{"compound": "SrMg2Zr2O7", "space_group": "Imm2, no. 44", "system": "lattice fixed to that of SrMg2Ti2O7", "method": "DFT (r2SCAN)", "remark": "without LO-TO splitting", "highest phonon wavenumber at q = 0 (without LO–TO splitting) [cm^-1]": 921}
{"compound": "Cd2Mg5Te7", "space_group": "R3m, no. 160", "method": "DFT (r2SCAN)", "CBM effective mass [m_e]": 0.17}
{"compound": "NbCr2C2N", "space_group": "Amm2, no. 38", "method": "DFT (r2SCAN)", "electronic density of states near the Fermi level (within about 0.4 eV) [states/eV per atom]": 0.339}
{"compound": "PbSWO6", "space_group": "P3, no. 143", "method": "DFT (PBEsol)", "calculated E_g^dir [eV]": 2.836}
{"compound": "Sc2InGaN4", "space_group": "R3m, no. 160", "system": "+0.8% [0001] uniaxial strain", "method": "SCAN+rVV10", "cell volume per atom [A^3/atom]": 11}
{"compound": "TiV2RuN2", "space_group": "Imm2, no. 44", "method": "SevenNet-0 (machine-learned potential)", "cell volume per atom [A^3/atom]": 11}
{"compound": "TiNi2Si2", "space_group": "P4/mbm, no. 127", "method": "DFT (PBEsol)", "remark": "without LO-TO splitting", "highest phonon wavenumber at q = 0 (without LO–TO splitting) [cm^-1]": 395}
{"compound": "VFe4", "space_group": "I4/mmm, no. 139", "method": "DFT (PBEsol)", "remark": "doubtful", "polycrystalline transverse sound velocity [km/s]": 3.505, "Debye temperature from elastic constants [K]": 520.2}
{"compound": "Zr2Nb2CN3", "space_group": "Cmmm, no. 65", "method": "DFT (r2SCAN)", "cell volume per atom [A^3/atom]": 12}
{"compound": "KY2NbO6", "space_group": "C2/m, no. 12", "method": "r²SCAN+rVV10+SOC", "remark": "doubtful", "harmonic mean of the directional hole effective masses [m_e]": 1.812}
{"compound": "CsCl-type RuAl", "system": "-4.5% strain along the [111] axis, no transverse cell relaxation", "method": "vdW-DF-cx", "calculated E_gap [eV]": 0.0, "observed": "unstrained RuAl (Pm-3m): band gap = 0 eV (metallic, no gap)"}
{"compound": "LiGePSe", "space_group": "R3m, no. 160", "method": "OFR2", "ΔH_f [eV per atom]": -0.5}